{"formula": "ordered Zr0.5Ti2.5N (0001) surface", "sg": "P3m1", "xc": "the study of adsorption in HSE06+D4 (starting from r2SCAN's structures)", "HSE06-D4 adsorption energy of CO [eV]": -4.665}
{"formula": "Pd5Sb2", "sg": "P6_3cm", "case": "without spin polarization", "xc": "r²SCAN", "E_f [eV per atom]": -0.33}
{"formula": "Na6WN4", "sg": "P42/nmc", "xc": "r²SCAN", "mean atomic volume [Å³ per atom]": 14.4}
{"formula": "Zn11Hf3", "sg": "Immm", "xc": "r²SCAN", "shear elastic modulus [GPa]": 57, "Young's modulus of elasticity [GPa]": 147}
{"formula": "AlGePo (0001) surface", "sg": "P-3m1", "xc": "band alignment in G0W0 (on r2SCAN's bands)", "G₀W₀ ionization energy (IE) of the lowest-energy facet [eV]": 5.04, "G0W0 electron affinity [eV]": 3.96}
{"formula": "Sc5TlGa2", "sg": "I4/mcm", "case": "(112) surface", "xc": "r2SCAN+rVV10", "vacuum work function [eV]": 3.09}
{"formula": "Ba5Ta4O15", "sg": "P-3m1", "xc": "DD-RSH-CAM with spin-orbit coupling", "calculated electronic band gap [eV]": 5.55, "measured": "band gap = 3.9 eV (layered perovskite type, powder)"}
{"formula": "ordered W0.875Mo0.125Se2", "sg": "P-6m2", "xc": "r2SCAN+rVV10", "shear elastic modulus [GPa]": 38, "Young's modulus of elasticity [GPa]": 91}
{"formula": "ZrHf5Sr24O36", "sg": "P-3", "xc": "HSE", "calculated E_gap with SO coupling [eV]": 5.26}
{"formula": "NaMgAs", "sg": "P4/nmm", "xc": "r²SCAN", "mean atomic volume [Å³ per atom]": 22.7, "measured": "volume = 23.18 Å³/atom (diffraction)"}
{"formula": "CdBa2As2", "sg": "Ibam", "xc": "r2SCAN+rVV10", "mean atomic volume [Å³ per atom]": 32.3, "measured": "CdBa2As2 (Cmc21): volume = 32.18 Å³/atom (150 K, diffraction)"}
{"formula": "wurtzite-stannite SnHgAg2S4", "case": "H_{i}", "xc": "the study of a defect in HSE06 (with r2SCAN+rVV10's lattice and size correction)", "formation energy of interstitial H⁺ at the valence band maximum (HSE06, relative to H2 gas) [eV]": 0.26}
{"formula": "ScSeS", "sg": "P-1", "xc": "r2SCAN+rVV10", "calculated electronic band gap [eV]": 1.20}
{"formula": "Pd7Se2", "sg": "P2_1/c", "xc": "r²SCAN", "mean atomic volume [Å³ per atom]": 15.8, "measured": "volume = 15.46 Å³/atom (diffraction)"}
{"formula": "tetragonal InTe", "sg": "I4/mcm", "xc": "r²SCAN", "mean atomic volume [Å³ per atom]": 33.3, "measured": "InTe (Fm-3m): volume = 29.22 Å³/atom (diffraction)"}
{"formula": "TbNaSi2O6", "sg": "P-1", "xc": "r2SCAN+rVV10", "D_calc [g cm⁻³]": 3.98, "E_hull (compound itself excluded from the hull) [meV atom⁻¹]": 14}
{"formula": "tetragonal yttrium disilicide", "xc": "r²SCAN", "elongation of the crystal's equilibrium form": 1, "degree of flatness of the equilibrium particle shape": 1.34, "percentage of total facet area from the dominant form in the equilibrium morphology [%]": 55, "weighted surface energy of the Wulff shape [J/m2]": 0.60, "5 nm particle formation energy [eV per atom]": -0.472, "sphericity of the equilibrium crystal shape": 0.91}
{"formula": "Ta3LuO9", "sg": "P2_1/m", "case": "Mg_{i}", "xc": "the study of a defect (r2SCAN, against HSE06's band edges, with one trapped carrier's self-interaction removed)", "defect formation enthalpy at mid-gap E_F under the growth conditions most favourable to the defect [eV]": -2.78, "interstitial formation energy at mid-gap (elemental reference) [eV]": -5.07}
{"formula": "In2Ni3La (10-10) surface", "sg": "P-62m", "xc": "the study of a molecule's splitting in DFT (r2SCAN, on a path from the gas that only a learned potential relaxed)", "remark": "on (10−10)", "r2SCAN E_act for surface dissociation of H2S (gas-phase initial state) [eV]": 0.00}
{"formula": "In2Ba4Te2Se5", "sg": "Pnma", "xc": "r2SCAN+rVV10", "calculated electronic band gap [eV]": 1.96}
{"formula": "Sc5Cu2Sb", "sg": "I4/mcm", "xc": "r²SCAN", "bulk modulus B_0 [GPa]": 78}
{"formula": "VAgI3", "sg": "C2/m", "xc": "r2SCAN+U+rVV10", "E_f [eV per atom]": -0.54}
{"formula": "CaGe4O9", "sg": "P321", "case": "carriers: electrons", "xc": "HSE06 with spin-orbit coupling where it matters, over all directions", "average electron effective mass [m0]": 0.39}
{"formula": "GaMg2CuSe4", "sg": "I-4", "xc": "r²SCAN", "D_calc [g cm⁻³]": 4.30, "E_hull (compound itself excluded from the hull) [meV atom⁻¹]": 26, "E_coh [eV per atom]": 3.53}
{"formula": "HfTi2N3", "sg": "Immm", "case": "pair: Hf Ti", "xc": "a learned potential, in random cells that it relaxed and DFT didn't", "MLIP ordering energy (MLIP-relaxed cells, no DFT relaxation) [meV atom⁻¹]": 1}
{"formula": "In2IrLi", "sg": "Fm-3m", "xc": "r²SCAN", "bulk modulus B_0 [GPa]": 118}
{"formula": "TiFeBiSrO6", "sg": "R3", "xc": "r²SCAN", "mean atomic volume [Å³ per atom]": 12.4}
{"formula": "Co13Fe2", "sg": "C2/m", "xc": "r²SCAN", "D_calc [g cm⁻³]": 8.75, "E_hull (compound itself excluded from the hull) [meV atom⁻¹]": 5, "E_coh [eV per atom]": 4.77, "density of states at the Fermi level [per eV per atom]": 0.86}
{"formula": "orthorhombic CZSiS", "xc": "HSE", "calculated direct gap E_g^dir [eV]": 2.67, "measured": "smallest direct gap = 3.32 eV (wurtz-stannite, 300 K)"}
{"formula": "anorpiment (arsenious sulfide)", "xc": "r2SCAN+rVV10", "E_f [eV per atom]": -0.17, "measured": "As2S3 (orpiment, P21/c): formation enthalpy = -91.6 kJ/mol (298.15 K)"}
{"formula": "InMn3C", "sg": "Pm-3m", "xc": "r²SCAN", "calculated electronic band gap [eV]": 0.00}
{"formula": "rhombohedral dibismuth tritelluride", "xc": "r2SCANh", "calculated electronic band gap [eV]": 1.27, "measured": "band gap = 0.14 eV (rhombohedral, ceramic, 300 K, FTIR optical absorption)"}